DFT results

Crystal  Symmetry  Case  experiment  Functional  Volume [Å³/atom]
rhombohedral Mn-Ni-Cu compound Mn2NiCu  R3m  -  -  DFT-PBEsol  10.6
tetragonal Sc3GaN4 (scandium gallium nitride)  P4/mmm  -  -  DFT-PBEsol  10.8
Al3Ge2  P4/mbm  -  -  TPSS  17.8
SnSiO4  I41md  -  -  DFT-PBE  10.4
monoclinic SnWO5 (tin tungsten oxide)  Pm  under uniaxial strain of +1.2% in the [001] direction  -  DFT-PBE  13.9
LiFe6Ge4  R-3m  +1.5% biaxial strain in the (0001) plane  unstrained LiFe6Ge4 (R-3m): volume 13.13 Å³/atom (diffraction)  PET-OMat-S (machine-learned potential)  13.2
W3NbSi8  C2/m  -  -  DFT-PBE  13.9
YInAlN3  P3m1  -  -  DFT-r2SCAN  11.8
3R-MoSe2  R3m  -1.5% (0001) biaxial strain  -  rev-vdW-DF2  20.6
MoSi2-type OsAl2  -  +0.8% (001) biaxial strain  -  DFT-r2SCAN  13.9
trigonal SnMoS4 (tin molybdenum sulfide)  P3m1  at p = 2 GPa  -  rev-vdW-DF2  19.5
orthorhombic Nb2CN  Imma  -  -  PET-OMAD-S (machine-learned potential)  10.8